First-principles data

Formula & Symmetry & Case & experiment & Method & Remark & Energy of formation [eV/atom] \\
\hline
tetragonal scandium indium aluminum nitride (ScInAl$_2$N$_4$) & I$\bar{4}$ & - & - & MACE-MPA-0 (machine-learned potential) & - & -1.08 \\
tetragonal hafnium titanium nitride (Hf$_3$Ti$_5$N$_8$) & P4mm & - & - & BLYP & doubtful: it includes the strain energy of another functional's geometry & -1.64 \\
trigonal TiPtS$_2$Se$_2$ & P$\bar{3}$m1 & - & - & rev-vdW-DF2 & - & -0.84 \\
orthorhombic barium lead zirconium oxide (BaPbZr$_2$O$_6$) & Amm2 & - & - & SevenNet-0 (machine-learned potential) & - & -2.86 \\
monoclinic VTi$_3$Si$_2$Ge$_2$ & Pm & - & - & PET-OMAD-S (machine-learned potential) & - & -0.66 \\
hexagonal zirconium nitride (ZrN) & P6$_3$/mmc & - & ZrN (Fm-3m): formation enthalpy -367.8 kJ/mol (powder, combustion calorimetry) & PET-MAD-S 1.6 (machine-learned potential) & - & -1.97 \\
orthorhombic AgCo$_2$Sn intermetallic & Pmm2 & - & - & MACE-MPA-0 (machine-learned potential) & - & 0.24 \\
CdInGaS4 & P222 & - & - & r2SCAN meta-GGA & - & -0.80 \\
cubic MgAg$_2$ intermetallic & Fd$\bar{3}$m & - & - & DFT (PBEsol) & - & -0.10 \\
monoclinic Hf$_4$Ti$_2$C$_3$N$_3$ & Pm & - & - & TPSS & doubtful: it includes the strain energy of another functional's geometry & -1.47 \\
tungsten molybdenum telluride (WMoTe$_4$) & - & atomically thin sheet & - & DFT (PBE) & doubtful: it includes the strain energy of another functional's geometry & -0.16 \\
Na2ZnSe2 & Ibam & - & - & DFT (PBE) & - & -0.94 \\
AsSbSeTe$_2$ & - & atomically thin sheet & - & PET-OMAD-S (machine-learned potential) & - & -0.10 \\
monoclinic lanthanum lutetium oxide (LaLuO$_3$) & C2/m & - & - & DFT (PBE) & - & -3.49 \\
hexagonal Ag$_9$InSn$_2$ intermetallic & P$\bar{6}$m2 & - & - & DFT (PBEsol) & doubtful: it includes the strain energy of another functional's geometry & 0.10 \\
hexagonal GeMn$_3$CoO$_7$ & P6$_3$ & - & - & PBE+U & - & -1.88 \\